DFT results

Formula & Symmetry & Case & Method & Remark & IP [eV] & expt. \\
\hline
RbSr$_2$TaO$_5$ & No. 71 & (010) face, film thickness 6.2 Å & HSE03+SOC & - & 5.36 & - \\
Ca$_2$PN$_3$ & No. 64 & (001) face, film thickness 16.8 Å & HISS & - & 5.12 & - \\
RbMgSb & No. 129 & (100) face, film thickness 12.1 Å & TM & - & 3.47 & - \\
WSSe & No. 51 & nanosheet, 1-layer slab & rev-vdW-DF2 & - & 5.51 & - \\
SrSbO2Cl & Cmcm & (100) surface, 5.6 Å film & vdW-DF2 & - & 6.55 & - \\
MgSO4 & I-4 & (100) surface, 13.1 Å film & HSEsol & - & 9.48 & - \\
InGa$_2$AlO$_6$ & No. 15 & (100) face, film thickness 9.3 Å & sX-LDA & - & 8.55 & - \\
orthorhombic CsMnO4 & Pnma & (001) surface, 4.0 Å film & r2SCAN+rVV10 & - & 7.45 & - \\
SrTiO$_3$ & No. 148 & (10$\bar{1}$1) face, film thickness 17.8 Å & PBEsol+U & - & 4.17 & SrTiO3 (cubic perovskite, Pm-3m): ionisation energy 7.5 eV ((001) face, photoelectron spectroscopy) \\
HfZrS$_2$Se$_2$ & No. 12 & nanosheet, 3-layer slab & rVV10 & - & 6.00 & - \\
Na$_2$UO$_3$ & No. 12 & (010) face, film thickness 5.1 Å & optB86b-vdW+U+SOC & - & 2.72 & - \\
Mo$_2$SSe$_2$Te & No. 8 & nanosheet, 2-layer slab & rVV10 & doubtful & 5.28 & - \\